Computed values

Pb2CGe in P3m1 by rev-vdW-DF2 -> computed VBM–CBM gap 0.00 eV
RuNiAl<sub>4</sub> in R-3m, +3% (10-10) biaxial strain by DFT (PBE) -> computed VBM–CBM gap 0.00 eV
HfTiO<sub>4</sub> in P-4m2 by GW (G0W0 from PBE) -> computed VBM–CBM gap 3.95 eV; vs observed: HfTiO4 (orthorhombic, Pbcn): optical gap 3.42 eV (film, as deposited, indirect allowed transition, XPS Hf:Ti 0.48:0.52, optical absorption)
ZnCdO<sub>2</sub> in P4/mmm, +3.6% (100) biaxial strain, out-of-plane dimension fixed by DFT (LDA) -> computed VBM–CBM gap 0.00 eV
Ge<sub>3</sub>SiO<sub>8</sub> in P2, -2.25% (100) biaxial strain by WC -> computed VBM–CBM gap 2.81 eV
InGaN<sub>2</sub> in Cm, +3% [100] uniaxial strain, lateral dimensions fixed by RPBE -> computed VBM–CBM gap 0.22 eV; vs observed: In0.5Ga0.5N (alloy, wurtzite, P63mc): band gap 1.75 eV (film, 295 K, optical absorption)
GaAl2 in I4/mmm, +0.8% uniaxial strain along [100] by AM05 -> computed VBM–CBM gap 0.00 eV
Mn<sub>2</sub>Co<sub>4</sub>InAl in R-3m by WC -> computed VBM–CBM gap 0.00 eV
MoRu2 in Fd-3m by DFT (r2SCAN) -> computed VBM–CBM gap 0.00 eV
Mo<sub>2</sub>SSe<sub>3</sub> in Pmn2<sub>1</sub> by GFN1-xTB (tight binding) (remark: doubtful: it relaxed to a cell whose proportions differ from the given one's by over 8%) -> computed VBM–CBM gap 1.03 eV
PbSb2O6-type CaSb<sub>2</sub>O<sub>6</sub>, +1.6% (10-10) biaxial strain by DFT (PBEsol) -> computed VBM–CBM gap 2.74 eV; vs observed: unstrained CaSb2O6 (P-31m): band gap 5.0 eV (powder, optical)
Ta<sub>2</sub>Mo<sub>2</sub>O<sub>11</sub> in R-3m by HSE06@PBE -> computed VBM–CBM gap 4.36 eV
AlSb, at the lattice parameters of GaSb by hybrid DFT (HSE06) -> computed VBM–CBM gap 1.73 eV; vs observed: unstrained AlSb (zincblende, F-43m): band gap 1.63 eV
wurtzite BAs in P63mc by DFT (PBE) -> computed VBM–CBM gap 1.13 eV; vs observed: BAs (zincblende, F-43m): band gap 1.82 eV
CdZnSeTe in P3m1 by DFT (LDA) -> computed VBM–CBM gap 0.51 eV
stannite Cu<sub>2</sub>ZnGeTe<sub>4</sub>, +1% (100) biaxial strain by DFT (r2SCAN) -> computed VBM–CBM gap 0.00 eV